First-principles data

Q: What does N12 give for wurtzite AlN (P6_3mc, hexagonal)?
A: The formation enthalpy is -1.27 eV/atom.
As measured, it has a formation enthalpy of -318 kJ/mol, or -1.65 eV/atom (298 K, Kubaschewski thermochemical tables).

Task: estimate the PET-MAD-S 1.6 (machine-learned potential) result for ordered In0.5Ga0.5As0.25Sb0.75 (P3m1, trigonal).
Answer: mean atomic volume 30.4 Å³ per atom

Task: estimate the MS1 result for ruthenium silicide (Ru2Si) (Fm-3m, cubic) (at 4 GPa).
Answer: density of states within about 0.2 eV of the Fermi energy 1.068 states/eV per atom and Fermi-surface average of vF 5.168 10⁵ m/s

Task: estimate the HSE result for Ga3AlBP5 (R3m) (-1.5% uniaxial strain along [11-20]).
Answer: average lateral strain 0.332 %